DFT results

Within SevenNet-0 (machine-learned potential), Ag3AsO3 (R3c, #161) ((0001) biaxial strain, ε = +2%) is found to have a volume of 14.8 Å³/atom.

TaMoO4 (P21/c, #14) was studied in PBEsol, where its volume equals 11.3 Å³/atom.

Within rev-vdW-DF2, FePS3 (iron phosphorus trisulfide) (C2/m, #12) (remark: not the ground state) is found to have a volume of 18.8 Å³/atom. When it is measured, the volume is 19.57 Å³/atom (diffraction).

Within MACE-MPA-0+D3(BJ) (machine-learned potential), NaAlAsI (Fmmm) (+1% biaxial strain in the (010) plane) is found to have a volume of 26.2 Å³/atom.

Within PBE, La2ScGaO6 (P4/mmm, #123) is found to have a volume of 12.8 Å³/atom.

Within MACE-MPA-0 (machine-learned potential), HfZrGe2O8 (I-4m2, #119) is found to have a volume of 12.0 Å³/atom.

Within PBE, SnGeSi2O8 (Imm2, #44) is found to have a volume of 9.7 Å³/atom.

Within r2SCAN+D3(BJ), Mo4S3Se4Te (Cm, #8) (uniaxial strain ∥ [010]: +0.8%) is found to have a volume of 20.2 Å³/atom.

Within PBEsol, MgZn3O4 (R3m) (+1% uniaxial strain along [1-100]) is found to have a volume of 11.9 Å³/atom.

MgSnO2 (P4mm) was studied in vdW-DF2, where its volume equals 20.1 Å³/atom.

In2AlAs2Sb (Imm2, #44) was studied in PET-MAD-S 1.6 (machine-learned potential), where its volume equals 28.6 Å³/atom.

Within MACE-MPA-0 (machine-learned potential), SiGe (I-4m2, #119) is found to have a volume of 21.7 Å³/atom.

Within WC, NaInO2 (sodium indate) (R-3m, #166) is found to have a volume of 15.2 Å³/atom.

fcc gold was studied in vdW-DF-cx, where its volume equals 17.2 Å³/atom. Experiment gives it a volume of 16.96 Å³/atom (diffraction).

Cd2ZnSTe2 (P3m1) was studied in r2SCAN+D3(BJ), where its volume equals 29.0 Å³/atom.

La4BiSb3 (Pm-3m, #221) (uniaxial strain ∥ [001]: -1.5%) was studied in PBE+D3(BJ), where its volume equals 33.9 Å³/atom.

Within PBEsol, In2Al5Sb7 (I-4m2, #119) is found to have a volume of 30.8 Å³/atom.

Within Stillinger-Weber (force field), Hg2SSe (P-4m2, #115) is found to have a volume of 26.6 Å³/atom.

Sr2HfPbO6 (I4/m, #87) was studied in PBE, where its volume equals 14.6 Å³/atom.

LaPd2As2 (I4/mmm, #139) ((001) biaxial strain, ε = +4.5%) was studied in PBEsol, where its volume equals 19.7 Å³/atom.

Within r2SCAN+D3(BJ), In3Ga5Te3Se5 (P3m1, #156) ((11-20) biaxial strain, ε = +1.6%) is found to have a volume of 29.1 Å³/atom.

HfZr2SiO8 (C2/m, #12) was studied in SevenNet-0+D3(BJ) (machine-learned potential), where its volume equals 11.6 Å³/atom.

InTe (indium monotelluride) (C2/m, #12) was studied in LDA, where its volume equals 30.1 Å³/atom. When InTe (Fm-3m) is measured, the volume is 29.22 Å³/atom (diffraction).

Within PBE, Mo4CP2 (P-62m, #189) is found to have a volume of 13.4 Å³/atom.